Simulation summary

VNbO5 [P4/nmm, #129] | BEEF-vdW | average volume per atom: 15 A^3/atom
Nb6PdGa [Pm-3, #200] | PET-OMat-S (machine-learned potential) | average volume per atom: 18 A^3/atom
BaOsAsO6 [P312, #149] | PBEsol (remark: not the ground state; doubtful) | average volume per atom: 14 A^3/atom
La2AuAl7 [P-4m2, #115] | PBEsol | average volume per atom: 20 A^3/atom
elemental iron (Fe) [Fm-3m, #225], under 2.5 GPa | TPSS (remark: doubtful) | average volume per atom: 10 A^3/atom [experiment: Fe (Fm-3m) at ambient pressure: volume = 11.58 Å³/atom (diffraction)]
LaSc2AlN4 [R3m] | PBEsol | average volume per atom: 12 A^3/atom
RbSrTlCl6 [P312, #149] | MACE-MPA-0 (machine-learned potential) | average volume per atom: 37 A^3/atom
ZrPt2S2Se4 [P3m1, #156] | r²SCAN+rVV10 | average volume per atom: 22 A^3/atom